DFT results

We ran r2SCAN with spin–orbit coupling on TlAl3S5 (C2/m) and found that its electronic band gap at the r2SCAN+SOC level is 2.07 eV. When FeB-type YCu is calculated with r2SCAN meta-GGA (remark: metallic, and in good metals electrons carry most of the heat), the Pugh ratio (K/G) is 2.90, the longitudinal wave speed c_L is 4.22 km/s, the v_t is 2.05 km/s, the mean sound velocity v_m is 2.31 km/s, the T_Debye is 247 K and the lower limit of lattice thermal conductivity is 0.60 W/(m·K). Experiment gives it a Debye temperature of 260 K (calorimetric, calorimetry 2-80 K). When Hf₂Fe₃Pt (P6₃/mmc, #194) is calculated with r2SCAN meta-GGA, the density of states at the Fermi level is 0.34 per eV per atom. When TiTaMnFe (P4mm, #99) is calculated with r2SCAN meta-GGA, the magnetic moment on the titanium atom is -0.20 μB, the magnetic moment on the tantalum atom is -0.11 μB, the magnetic moment on the manganese atom is -0.07 μB and the magnetic moment on the iron atom is 0.79 μB. We ran r2SCAN meta-GGA on Ca₂CuP (Amm2, #38) and found that its occupation n_3d per Cu atom is 9.8, its occupied Cu 3d band center relative to the Fermi level is -2.96 eV, its occupation n_3p per P atom is 4.8 and its occupied P 3p band center relative to the Fermi level is -2.69 eV. When CrPd₄PtP (P4/mmm, #123) is calculated with r2SCAN meta-GGA, the elastic constant C11 is 257 GPa, the elastic constant C12 is 178 GPa, the elastic constant C13 is 126 GPa, the elastic constant C33 is 287 GPa, the elastic constant C44 is 60.4 GPa and the elastic constant C66 is 113 GPa. When MnFe4 (Fmmm) is calculated with r2SCAN meta-GGA, the ω_p is 4.06 eV, the square root of the mean-square Fermi velocity is 3.16 ×10⁵ m/s, the electrical resistivity times electron MFP is 11.4 ×10⁻¹⁶ Ω m², the minimum plasma frequency is 1.35 eV, the highest plasma frequency ω_p in any direction is 4.89 eV and the product of resistivity and electron mean free path along the most favourable axis is 7.21 ×10⁻¹⁶ Ω m². When KMgInI₄ (P2₁/m, #11) is calculated with r2SCAN+rVV10, the mean atoms-in-molecules (AIM) charge on K is 0.85 e, the mean atoms-in-molecules (AIM) charge on Mg is 1.65 e, the mean atoms-in-molecules (AIM) charge on In is 0.66 e and the mean atoms-in-molecules (AIM) charge on I is -0.79 e.